Calculated properties

As measured, BaI2 (Pnma) has a density of 5.15 g/cm³ (printed as specific gravity). With r2SCAN+D3(BJ), we obtain for tetragonal BaI₂ (space group I4/mmm, #139) a unit cell dimension a of 5.843 Å, a c of 8.265 Å, a density of 4.603 g/cc, an average distance from each atom to its closest neighbor of 3.578 Å and an average nearest-neighbor distance around I (CN = 4) of 3.578 Å.
Calculations on monoclinic ordered Sn₀.₅Ge₁.₅C (space group Cm, #8) with r²SCAN yield a unit cell dimension a of 11.98 Å, a cell length b of 3.333 Å, a c of 5.391 Å, a density of 6.060 g/cc, an average distance from each atom to its closest neighbor of 1.907 Å and an interaxial angle β in the conventional cell of 113.3 °.
Calculations on orthorhombic ZrTiPbO₂ (space group Cmcm, #63) with PBEsol yield a unit cell dimension a of 5.042 Å, a cell length b of 11.87 Å, a c of 5.066 Å, a density of 8.287 g/cc and an average distance from each atom to its closest neighbor of 2.284 Å.
With HSE06, we obtain for monoclinic ordered Ga₀.₄Al₀.₆As (space group Cm, #8) (-2.4% [100] uniaxial strain) a unit cell dimension a of 13.01 Å, a cell length b of 4.031 Å, a c of 9.826 Å, a density of 4.368 g/cc, an average distance from each atom to its closest neighbor of 2.433 Å and a shortest Al nearest-neighbour distance of 2.431 Å.
In experiments on K2B2ZrO6 (R-3m), a = 5.283, c = 17.518 Å (diffraction). Calculations on rhombohedral K₂B₂ZrO₆ (space group R-3m, #166) with HSE06 yield a unit cell dimension a of 5.292 Å, a c of 17.78 Å, a density of 3.315 g/cc and an average distance from each atom to its closest neighbor of 1.702 Å.
Calculations on monoclinic Si₃C₂ (space group Cm, #8) (-0.8% biaxial strain parallel to (001)) with r²SCAN yield a unit cell dimension a of 17.83 Å, a cell length b of 2.916 Å, a c of 4.694 Å, a density of 3.049 g/cc, an average distance from each atom to its closest neighbor of 1.847 Å and a shortest Si nearest-neighbour distance of 1.832 Å.
Calculations on tetragonal Fe₈Ga (space group I4/mmm, #139) with r²SCAN yield a unit cell dimension a of 8.507 Å, a c of 2.979 Å, a density of 7.958 g/cc and an average distance from each atom to its closest neighbor of 2.476 Å.
With r²SCAN, we obtain for trigonal V₂SiMoC₄ (space group P3m1, #156) (-0.5% biaxial strain parallel to (0001)) a unit cell dimension a of 3.130 Å, a c of 10.76 Å, a density of 4.986 g/cc, an average distance from each atom to its closest neighbor of 1.914 Å, a shortest V nearest-neighbour distance of 1.888 Å and a d_max from V to its first coordination shell of 2.031 Å.
In experiments on unstrained AlAs (cubic, F-43m), the density is 3.731 g/cm³ (single crystal). With r²SCAN, we obtain for WZ AlAs (-2.4% [0001] uniaxial strain) a unit cell dimension a of 4.023 Å, a c of 6.428 Å, a density of 3.756 g/cc, an average distance from each atom to its closest neighbor of 2.435 Å, a shortest As nearest-neighbour distance of 2.435 Å and a d_max from As to its first coordination shell of 2.450 Å.
With r2SCAN+D3(BJ), we obtain for trigonal ordered W₀.₂₅Mo₀.₇₅S₀.₂₅Se₁.₇₅ (space group P3m1, #156) a unit cell dimension a of 3.283 Å, a c of 25.89 Å, a density of 7.259 g/cc, an average distance from each atom to its closest neighbor of 2.506 Å, a shortest S nearest-neighbour distance of 2.420 Å and a d_max from S to its first coordination shell of 2.420 Å.
Experiment gives unstrained Cu2HgSiSe4 (wurtz-stannite, Pmn21) a density of 6.248 g/cm³ (300 K, X-ray). Calculations on tetragonal Cu₂HgSiSe₄ (space group I-42m, #121) (-4.5% biaxial strain parallel to (001)) with HSE06 yield a unit cell dimension a of 5.492 Å, a c of 11.66 Å, a density of 6.343 g/cc, an average distance from each atom to its closest neighbor of 2.359 Å, a shortest Se nearest-neighbour distance of 2.284 Å and a d_max from Se to its first coordination shell of 2.621 Å.
Measurements on LaNbO4 (monoclinic, C2/c) find a density of 5.906 g/cm³ (powder, X-ray density, XRD unit cell). With r²SCAN, we obtain for scheelite LaNbO₄ a unit cell dimension a of 5.406 Å, a c of 11.62 Å, a density of 5.782 g/cc, an average distance from each atom to its closest neighbor of 1.974 Å, a shortest Nb nearest-neighbour distance of 1.867 Å and a d_max from Nb to its first coordination shell of 1.867 Å.